Measurements on CoO (Fm-3m) find a Young's modulus of 191 GPa (polycrystal, 298 K). Measurements on CoO (cubic, Fm-3m) find a shear modulus of 70 GPa (polycrystal, 293 K). wurtzite CoO (P6$_3$mc) was studied in r2SCAN+U, where its shear modulus equals 35 GPa and its Young's modulus equals 97 GPa.
Sc$_3$AsSe$_3$ (I4$_1$32) (no spin) was studied in r2SCAN+rVV10, where its density equals 4.62 g/cm³ and its cohesive energy equals 5.26 eV/atom.
Experimentally, Al0.75Ga0.25N (alloy, wurtzite, P63mc) has a band gap of 5.25 eV (film, 300 K, deep-UV photoluminescence). Within hybrid DFT (HSE06), Al$_3$GaN$_4$ (Pm) is found to have a theoretical least direct gap of 4.93 eV and a theoretical band gap with spin-orbit coupling of 4.92 eV.
CaBa$_2$B$_6$O$_{12}$ (R-3) was studied in the RPA on formation and cohesion (on r2SCAN's orbitals), where its cohesive energy by the RPA equals 6.20 eV per atom and its formation energy by the RPA equals -2.96 eV per atom.